First-principles data

CsSrP [P4/nmm] | DFT (r2SCAN) | mean atomic volume: 39 Å³ per atom
silver rhodium telluride AgRhTe4 [P21/c] | DFT (r2SCAN) | mean atomic volume: 26 Å³ per atom
SrVTeO6 [P312] | DFT (r2SCAN) | mean atomic volume: 14 Å³ per atom
Al3Mg2KSi2O10F2 [C2] | DFT (r2SCAN) | mean atomic volume: 12 Å³ per atom
BiSb2S3 [P-3m1] | r2SCAN+rVV10 | mean atomic volume: 26 Å³ per atom
α-Nd2S3 | DFT (r2SCAN) | mean atomic volume: 24 Å³ per atom
zirconium indium hydride Zr3InH2 [Ama2] | DFT (r2SCAN) | mean atomic volume: 16 Å³ per atom
silver lead sulfide Ag2PbS3 [P21/c] | DFT (r2SCAN) | mean atomic volume: 26 Å³ per atom
ZnC2O4N4H6 [Pc] | r2SCAN+rVV10 | mean atomic volume: 8 Å³ per atom; vs experimental value: volume 8.71 Å³/atom (diffraction)
spinel Sc2CdSe4 | r2SCAN+rVV10 | mean atomic volume: 25 Å³ per atom
CaAsP2 [P-1] | DFT (r2SCAN) | mean atomic volume: 21 Å³ per atom
braunite Mn7SiO12 | DFT (r2SCAN) | mean atomic volume: 10 Å³ per atom; vs experimental value: volume 10.19 Å³/atom (diffraction)
α-WB [I41/amd] | DFT-PBEsol | mean atomic volume: 10 Å³ per atom; vs experimental value: volume 10.27 Å³/atom (diffraction)
AgMgGaTe3 [Cm] | r2SCAN+rVV10 | mean atomic volume: 31 Å³ per atom
cubic Sc2O3 | r2SCAN+rVV10 | mean atomic volume: 12 Å³ per atom; vs experimental value: volume 11.92 Å³/atom (diffraction)
YIrGe2 [Immm] | DFT (r2SCAN) | mean atomic volume: 19 Å³ per atom
titanium tungsten oxide Ti3W2O12 [Pbcn] | hybrid DFT (HSE06) | mean atomic volume: 16 Å³ per atom
hafnium molybdenum antimonide HfMoSb4 [Cm] | hybrid DFT (HSE06) | mean atomic volume: 23 Å³ per atom
Ba2AuInO4 [P4/mmm] | DFT (r2SCAN) | mean atomic volume: 19 Å³ per atom
PbHg2GeP4 [I-4] | DFT (r2SCAN) | mean atomic volume: 25 Å³ per atom
intermetallic Sc5Ag3 [P4/mmm] | DFT (r2SCAN) | mean atomic volume: 21 Å³ per atom
MgGaAlS4 [I-4] | r2SCAN+rVV10 | mean atomic volume: 22 Å³ per atom
3R-CaGe2 | DFT (r2SCAN) | mean atomic volume: 24 Å³ per atom
hexagonal La2O2S [P-3m1] | DFT (r2SCAN) | mean atomic volume: 20 Å³ per atom; vs experimental value: volume 19.70 Å³/atom (diffraction)